DFT results

* wurtzite MgSe [P63mc], +2% biaxial strain in the (0001) plane: PET-OMat-S+D3(BJ) (machine-learned potential) volume 26.3 Å³ per atom
* antifluorite Li2Se [Fm-3m]: PBEsol volume 17.8 Å³ per atom; vs expt.: volume = 18.05 Å³/atom (diffraction)
* Li2KSb [Fm-3m, no. 225]: r2SCAN+D3(BJ) formation energy -0.66 eV per atom
* antifluorite dimagnesium silicide, uniaxial strain ε = +1% along [111]: HSEsol calculated band gap 0.50 eV; vs expt.: unstrained Mg2Si (cubic, Fm-3m): band gap = 0.77 eV
* Mo3Ti2 [R-3m, no. 166]: PBEsol density of states within about 0.2 eV of the Fermi level 0.940 states/eV per atom, Drude plasma energy (mean over directions) 4.362 eV, Drude plasma energy (along c) 4.800 eV, resistivity times mean free path, ρλ (mean over directions) 10.70 10⁻¹⁶ Ω m², resistivity times mean free path, ρλ (in the basal plane) 11.46 10⁻¹⁶ Ω m², resistivity times mean free path, ρλ (along c) 9.450 10⁻¹⁶ Ω m²
* WTiC [P3m1, no. 156]: r²SCAN (remark: without LO-TO splitting) highest zone-center phonon 677 cm⁻¹
* niobium indium carbide MAX phase: PET-MAD-S 1.6 (machine-learned potential) volume 15.9 Å³ per atom
* alpha-quartz SiO2 [P3121]: PBE volume 13.0 Å³ per atom; vs expt.: volume = 12.56 Å³/atom (diffraction)
* ScInN2 [P-4m2, no. 115]: PBEsol formation energy -0.88 eV per atom
* AlH3 (aluminum trihydride) [R-3c, no. 167]: PBE calculated band gap 2.04 eV; vs expt.: optical gap = 3.72 eV (powder, UV-vis diffuse reflectance absorption edge)
* AlIn2P3 [I-4m2, no. 119]: PBEsol hole mass (harmonic mean over directions) 0.207 m_e
* SnAgSc [F-43m, no. 216]: LDA density of states within about 0.2 eV of the Fermi level 0.145 states/eV per atom